Sr₃RuMn₂O₉ (P6₃/mmc) was studied in PBE+U, where its cell parameter a equals 5.587 angstrom and its c-axis length equals 13.82 angstrom.
Na₂MgGeO₄ (C2/m) ((001) plane strained biaxially by +1.5%) was studied in DFT-PBEsol, where its cell parameter a equals 10.97 angstrom, its lattice parameter b equals 3.034 angstrom, its c-axis length equals 5.151 angstrom, its crystallographic density D_x equals 4.075 g/cm³, its mean nearest-neighbour (NN) spacing equals 2.045 angstrom and its d_min(Ge–first shell) equals 1.879 angstrom.
Within DFT-PBE, an atomically thin sheet of ScSbSe₂Te is found to have a cell parameter a of 4.049 angstrom, a mean nearest-neighbour (NN) spacing of 2.824 angstrom and a separation of the outermost nuclei along the surface normal of 6.768 angstrom.
Fe₅B₂Si (I4/mcm) was studied in DFT-PBE, where its cell parameter a equals 5.529 angstrom, its c-axis length equals 10.34 angstrom, its crystallographic density D_x equals 6.916 g/cm³ and its mean nearest-neighbour (NN) spacing equals 2.108 angstrom. Measurements on it find a = 5.541, c = 10.339 Å (tetragonal Cr5B3 type, 20 K, powder XRD).
Within DFT-PBE, ordered Sn₀.₂₅Si₀.₇₅ (P3m1) ((0001) plane strained biaxially by +1.6%) is found to have a cell parameter a of 4.120 angstrom, a c-axis length of 6.693 angstrom, a crystallographic density D_x of 3.425 g/cm³, a mean nearest-neighbour (NN) spacing of 2.453 angstrom, a d_min(Si–first shell) of 2.380 angstrom and a longest Si–neighbour distance in the first coordination sphere of 2.633 angstrom.
SnHfO₄ (P-42₁m) (-3% uniaxial deformation along [110]) was studied in DFT-r2SCAN, where its cell parameter a equals 4.714 angstrom, its c-axis length equals 6.512 angstrom, its crystallographic density D_x equals 8.294 g/cm³, its mean nearest-neighbour (NN) spacing equals 2.038 angstrom, its d_min(O–first shell) equals 2.007 angstrom and its longest O–neighbour distance in the first coordination sphere equals 2.097 angstrom.
Within PBE+U, RbCr₁₁O₁₇ (R3m) is found to have a cell parameter a of 5.982 angstrom and a c-axis length of 36.61 angstrom.
NbW₂Mo (Cmm2) was studied in DFT-PBEsol, where its cell parameter a equals 3.171 angstrom, its lattice parameter b equals 4.493 angstrom, its c-axis length equals 8.979 angstrom, its crystallographic density D_x equals 14.45 g/cm³, its mean nearest-neighbour (NN) spacing equals 2.718 angstrom and its d_min(W–first shell) equals 2.703 angstrom.
WTi₃Si₄ (Pmm2) ((001) plane strained biaxially by -1%) was studied in DFT-PBE, where its cell parameter a equals 2.981 angstrom, its lattice parameter b equals 8.074 angstrom, its c-axis length equals 4.915 angstrom, its crystallographic density D_x equals 6.173 g/cm³, its mean nearest-neighbour (NN) spacing equals 2.613 angstrom and its d_min(Ti–first shell) equals 2.607 angstrom.
Within DFT-PBE, LiZnSbS₄ (I-4) (under an applied pressure of 0.5 GPa) is found to have a cell parameter a of 5.781 angstrom, a c-axis length of 10.07 angstrom, a crystallographic density D_x of 3.181 g/cm³, a mean nearest-neighbour (NN) spacing of 2.371 angstrom and an average of the 4 shortest interatomic distances from the Sb site of 2.374 angstrom.
Within DFT-PBEsol, Al₇N₂P₃As₂ (Imm2) is found to have a cell parameter a of 3.714 angstrom, a lattice parameter b of 3.717 angstrom, a c-axis length of 35.50 angstrom, a crystallographic density D_x of 3.115 g/cm³ and a mean nearest-neighbour (NN) spacing of 2.210 angstrom.
Within DFT-PBEsol, Mn₃AuZn₂ (Cmmm) (-0.8% uniaxial deformation along [001]) is found to have a cell parameter a of 3.861 angstrom, a lattice parameter b of 11.63 angstrom, a c-axis length of 3.700 angstrom, a crystallographic density D_x of 9.849 g/cm³, a mean nearest-neighbour (NN) spacing of 2.647 angstrom and a d_min(Au–first shell) of 2.674 angstrom.
Within DFT-PBE, RuB₄ (Pnnm) is found to have a cell parameter a of 4.757 angstrom, a lattice parameter b of 5.539 angstrom, a c-axis length of 3.130 angstrom, a crystallographic density D_x of 5.811 g/cm³, a mean nearest-neighbour (NN) spacing of 1.803 angstrom and a d_min(Ru–first shell) of 2.109 angstrom.
NaBiF2Br2 (P4mm) (+2% biaxial strain in the (001) plane) was studied in DFT-PBE, where its cell parameter a equals 4.184 angstrom, its c-axis length equals 7.016 angstrom, its crystallographic density D_x equals 5.811 g/cm³, its mean nearest-neighbour (NN) spacing equals 2.669 angstrom and its out-of-plane strain ε_⊥ for the (001) orientation equals -2.537 %.
Within PBE+D3(BJ), MoReS₃Se (P3m1) is found to have a cell parameter a of 3.172 angstrom, a c-axis length of 24.31 angstrom, a crystallographic density D_x of 7.172 g/cm³, a mean nearest-neighbour (NN) spacing of 2.418 angstrom, a d_min(S–first shell) of 2.365 angstrom and a longest S–neighbour distance in the first coordination sphere of 2.406 angstrom.
Within DFT-PBEsol, LiAgS₂ (Pnnm) is found to have a cell parameter a of 6.082 angstrom, a lattice parameter b of 6.659 angstrom, a c-axis length of 3.548 angstrom, a crystallographic density D_x of 4.135 g/cm³, a mean nearest-neighbour (NN) spacing of 2.438 angstrom and a d_min(Ag–first shell) of 2.389 angstrom.
Within DFT-PBE, SnGe3Si2N8 (Pm) (+1% biaxial strain in the (010) plane) is found to have a cell parameter a of 8.118 angstrom, a lattice parameter b of 3.085 angstrom, a c-axis length of 8.220 angstrom, a crystallographic density D_x of 4.677 g/cm³, a mean nearest-neighbour (NN) spacing of 1.819 angstrom and a d_min(Ge–first shell) of 1.858 angstrom.
Within DFT-PBEsol, ordered Si₀.₅Sn₀.₅ (Pmma) is found to have a cell parameter a of 5.308 angstrom, a lattice parameter b of 5.321 angstrom, a c-axis length of 3.025 angstrom, a crystallographic density D_x of 5.707 g/cm³, a mean nearest-neighbour (NN) spacing of 2.719 angstrom and a shortest Sn–X distance (X any atom) of 2.761 angstrom.
SrMn4O7 (C2/c) was studied in PBE+U, where its cell parameter a equals 14.40 angstrom, its lattice parameter b equals 10.08 angstrom, its c-axis length equals 5.547 angstrom and its ∠(a, c) of the conventional cell equals 111.1 degrees.
MoSi4C5 (P3m1) (-1.5% uniaxial strain along [0001]) was studied in DFT-PBEsol, where its cell parameter a equals 3.095 angstrom, its c-axis length equals 12.90 angstrom, its crystallographic density D_x equals 4.166 g/cm³, its mean nearest-neighbour (NN) spacing equals 1.894 angstrom, its d_min(Mo–first shell) equals 1.999 angstrom and its longest Mo–neighbour distance in the first coordination sphere equals 2.078 angstrom.
Within DFT-r2SCAN, Cd4SeTe3 (Cm) is found to have a cell parameter a of 16.89 angstrom, a lattice parameter b of 4.566 angstrom, a c-axis length of 7.888 angstrom, a crystallographic density D_x of 5.626 g/cm³, a mean nearest-neighbour (NN) spacing of 2.753 angstrom and a ∠(a, c) of the conventional cell of 117.8 degrees.
Within DFT-r2SCAN, InGaO3 (R-3) (-0.5% biaxial strain in the (0001) plane) is found to have a cell parameter a of 5.212 angstrom, a c-axis length of 14.20 angstrom, a crystallographic density D_x of 6.933 g/cm³, a mean nearest-neighbour (NN) spacing of 1.984 angstrom, a d_min(Ga–first shell) of 1.954 angstrom and a longest Ga–neighbour distance in the first coordination sphere of 2.062 angstrom.
Within DFT-PBE, zinc-blende GaSb (F-43m) (+1% uniaxial strain along [111]) is found to have a cell parameter a of 6.224 angstrom, a crystallographic density D_x of 5.277 g/cm³, a mean nearest-neighbour (NN) spacing of 2.692 angstrom, a d_min(Sb–first shell) of 2.692 angstrom, a longest Sb–neighbour distance in the first coordination sphere of 2.704 angstrom and a mean ε_trans of -0.189 %. Measurements on unstrained GaSb (F-43m) find a density of 5.613 g/cm³ (300 K). Measurements on unstrained GaSb (cubic, F-43m) find a = 6.094 Å (298 K).
Within DFT-PBEsol, W₂Nb₃ (Fmmm) ((001) plane strained biaxially by +1%) is found to have a cell parameter a of 3.236 angstrom, a lattice parameter b of 4.576 angstrom, a c-axis length of 22.68 angstrom, a crystallographic density D_x of 12.79 g/cm³, a mean nearest-neighbour (NN) spacing of 2.742 angstrom and a d_min(W–first shell) of 2.686 angstrom.
Hf₂ZrNbN₄ (P2/m) ((001) plane strained biaxially by -1.2%) was studied in DFT-PBE, where its cell parameter a equals 5.463 angstrom, its lattice parameter b equals 3.153 angstrom, its c-axis length equals 5.612 angstrom, its crystallographic density D_x equals 10.85 g/cm³, its mean nearest-neighbour (NN) spacing equals 2.235 angstrom and its d_min(Hf–first shell) equals 2.217 angstrom.
AgAu₂Sn (Pmm2) (+1.2% uniaxial deformation along [010]) was studied in DFT-r2SCAN, where its cell parameter a equals 4.871 angstrom, its lattice parameter b equals 5.964 angstrom, its c-axis length equals 5.241 angstrom, its crystallographic density D_x equals 13.53 g/cm³, its mean nearest-neighbour (NN) spacing equals 2.932 angstrom and its d_min(Ag–first shell) equals 2.931 angstrom.
Within DFT-PBEsol, ordered Hf₀.₅Zr₀.₅C (R-3m) ((0001) plane strained biaxially by -1.2%) is found to have a cell parameter a of 3.241 angstrom, a c-axis length of 16.18 angstrom, a crystallographic density D_x of 9.945 g/cm³, a mean nearest-neighbour (NN) spacing of 2.300 angstrom, a d_min(Hf–first shell) of 2.294 angstrom and a longest Hf–neighbour distance in the first coordination sphere of 2.294 angstrom.
Within DFT-PBEsol, Na₂Mg₂CS (P4mm) ((001) plane strained biaxially by +1.5%) is found to have a cell parameter a of 4.144 angstrom, a c-axis length of 6.403 angstrom, a crystallographic density D_x of 2.094 g/cm³, a mean nearest-neighbour (NN) spacing of 2.448 angstrom, a d_min(Na–first shell) of 2.640 angstrom and a longest Na–neighbour distance in the first coordination sphere of 3.249 angstrom.
Fe₂Ni₃ (R-3m) ((0001) plane strained biaxially by +1.5%) was studied in DFT-PBEsol, where its cell parameter a equals 2.504 angstrom, its c-axis length equals 30.23 angstrom, its crystallographic density D_x equals 8.736 g/cm³, its mean nearest-neighbour (NN) spacing equals 2.455 angstrom, its d_min(Ni–first shell) equals 2.451 angstrom and its longest Ni–neighbour distance in the first coordination sphere equals 2.504 angstrom.
B20 MnSi (P213) (-1.6% uniaxial strain along [111]) was studied in DFT (LDA), where its cell parameter a equals 4.421 angstrom, its crystallographic density D_x equals 6.383 g/cm³, its mean nearest-neighbour (NN) spacing equals 2.239 angstrom, its d_min(Mn–first shell) equals 2.218 angstrom, its longest Mn–neighbour distance in the first coordination sphere equals 2.737 angstrom and its mean ε_trans equals 0.337 %. Measurements on unstrained MnSi (cubic, P213) find a = 4.56 Å and a density of 5.85 g/cm³ (theoretical density).
MgIn₂Se₄ (I-42d) was studied in PBE+D3(BJ), where its cell parameter a equals 9.297 angstrom, its c-axis length equals 8.410 angstrom, its crystallographic density D_x equals 5.207 g/cm³, its mean nearest-neighbour (NN) spacing equals 2.618 angstrom and its shortest In–X distance (X any atom) equals 2.616 angstrom.
ZrSnHf₂Si₄O₁₆ (Immm) was studied in DFT-PBE, where its cell parameter a equals 6.393 angstrom, its lattice parameter b equals 6.568 angstrom, its c-axis length equals 11.89 angstrom, its crystallographic density D_x equals 6.222 g/cm³, its mean nearest-neighbour (NN) spacing equals 1.858 angstrom and its d_min(Hf–first shell) equals 2.042 angstrom.